Calculations on Zn5MgO6 (R3) (+1% biaxial strain in the (0001) plane) with vdW-DF-cx yield an electron effective mass of 0.19 mₑ.
With LDA, we obtain for Al2FeF9 (P-3m1) (-2% biaxial strain in the (0001) plane) a total magnetic moment per atom of 0.42 μB per atom.
Calculations on δ-tantalum nitride (Fm-3m) with PBEsol yield an average DOS within approximately ±0.2 eV of the Fermi level of 0.410 states/eV per atom and a Fermi velocity averaged over the Fermi surface of 9.687 10⁵ m/s.
Calculations on Y6ScGaN8 (P2/m) with PBEsol yield a theoretical density of 5.914 g/cc, an average distance from each atom to its closest neighbor of 2.336 Å, a lattice parameter a of 5.865 Å, a unit-cell parameter b of 3.348 Å, a unit-cell parameter c of 11.02 Å and an angle β between the conventional lattice vectors a and c of 99.39 deg.
Calculations on Ga5AlN6 (R3) (-2.4% biaxial strain in the (0001) plane, other dimensions held) with PET-OMat-S (machine-learned potential) yield a strain energy Es of 19.52 meV per atom and a mean in-plane stress σ∥ (positive = tensile) of -11.87 GPa.
Calculations on AuCo2BiO4 (C2/m) (-3% biaxial strain in the (001) plane) with PET-OMat-S (machine-learned potential) yield a strain energy Es of 23.01 meV per atom and a mean in-plane stress σ∥ (positive = tensile) of -10.18 GPa.
With r²SCAN, we obtain for InCu2ScO4 (C2/m) (+1% biaxial strain in the (010) plane) a distance from In to its farthest first-shell neighbor of 2.217 Å and a perpendicular strain ε⊥ along the (010) normal of -0.863 %.
With MACE-MPA-0 (machine-learned potential), we obtain for Zr2Si3C5 (R3m) a formation enthalpy of -0.04 eV/atom.
Calculations on GaBPSb (P3m1) (+1.6% biaxial strain in the (10-10) plane, other dimensions held) with HSE06@PBE yield a calculated direct gap Eg,dir of 1.503 eV.
With r²SCAN, we obtain for PtRb2C2 (P-3m1) a calculated Eg of 1.23 eV.
Calculations on GeSnO4 (Cmmm) with revPBE yield a cell volume per atom of 11.3 Å³ per atom.
With PBEsol, we obtain for ZnCr2O4 (I41/amd) (+2.25% biaxial strain in the (001) plane) a lattice parameter a of 6.028 Å, a unit-cell parameter c of 7.914 Å, a theoretical density of 5.391 g/cc, an average distance from each atom to its closest neighbor of 1.975 Å, a minimum first-shell distance around Cr of 1.979 Å and a distance from Cr to its farthest first-shell neighbor of 1.997 Å. As measured, unstrained ZnCr2O4 (Fd-3m) has a density of 5.29 g/cm³ (298 K). As measured, unstrained ZnCr2O4 (I41/amd) has a = 5.888, c = 8.309 Å (5.4 K, synchrotron X-ray powder diffraction).
Calculations on Al3BN4 (P-43m) (+3.6% biaxial strain in the (001) plane, other dimensions held) with GW (G0W0 from PBEsol) yield a calculated Eg of 4.38 eV.
With LDA, we obtain for gallium antimonide (+2.4% biaxial strain in the (110) plane) a calculated Eg of 0.00 eV. Measurements on unstrained GaSb (zincblende, F-43m) find a band gap of 0.75 eV (300 K, direct).
With PBE+D3(BJ), we obtain for 3R-MoS2 (R3m) (+0.75% biaxial strain in the (0001) plane) a perpendicular strain ε⊥ along the (0001) normal of -0.399 %.
Calculations on AlScLa2O6 (R-3) (+2% biaxial strain in the (0001) plane, other dimensions held) with PBEsol yield an average distance from each atom to its closest neighbor of 2.054 Å, a minimum first-shell distance around La of 2.424 Å and a distance from La to its farthest first-shell neighbor of 2.424 Å.
With PET-OMAD-S (machine-learned potential), we obtain for Mg2Sb (Fm-3m) a cell volume per atom of 27.1 Å³ per atom.
With WC, we obtain for ZnRu3N (Pm-3m) a calculated Eg of 0.00 eV.
With MACE-MPA-0 (machine-learned potential), we obtain for TiNb2HfC4 (C2/m) (+2.4% biaxial strain in the (001) plane) a strain energy Es of 24.30 meV per atom and a mean in-plane stress σ∥ (positive = tensile) of 13.71 GPa.
With PBEsol, we obtain for PdZrSi2 (Pmn21) a distance from Si to its farthest first-shell neighbor of 2.917 Å.
Calculations on MgOsYSc (F-43m) with PET-MAD-S 1.6 (machine-learned potential) yield a cell volume per atom of 20.4 Å³ per atom.
Calculations on CdZn4MgTe6 (C2) with PBE+D3 (remark: doubtful: it includes the strain energy of another functional's geometry) yield a formation enthalpy of -0.48 eV/atom.
With PBE, we obtain for Sn7Ir5 (I4mm) (+3% uniaxial strain along [001]) (remark: doubtful) an average DOS within approximately ±0.4 eV of the Fermi level of 0.372 states/eV per atom.
Calculations on austenite (iron) with PBE (remark: not the ground state; doubtful) yield a B0 of 185 GPa. When it is measured, the bulk modulus is 127 GPa (fcc, zero-pressure value from linear pressure fit, synchrotron X-ray diffraction).